DFT results

rhombohedral InAlO₃ (R32) by PBEsol -> calculated direct band gap 2.839 eV
tetragonal WTeO₆ (P4mm) by PBE -> calculated direct band gap 1.098 eV
BiSbTe3, sheet by r2SCAN -> calculated direct band gap 1.211 eV
trigonal MgZn₂Se₃ (P3m1) by LDA (VWN) -> calculated direct band gap 1.439 eV
ilmenite-type MnGeO₃, -3.6% strain along the [0001] axis, no transverse cell relaxation by HSE06 -> calculated direct band gap 3.630 eV, largest local spin magnetic moment μ_spin 4.554 Bohr magnetons; vs experiment: unstrained MnGeO3 (R-3): ordered moment = 4.6 μB (for Mn, 4.2 K, time-of-flight neutron powder diffraction)
Hf3ZrO8 (Amm2), -0.8% uniaxial strain along [100] by HSE06@PBE -> calculated direct band gap 6.465 eV
trigonal YAlBN₃ (P3m1), cell parameters taken from InAlBN₃ by r2SCAN -> calculated direct band gap 2.712 eV
orthorhombic GeSi₂O₆ (C222) by r²SCAN+SOC -> calculated direct band gap 5.473 eV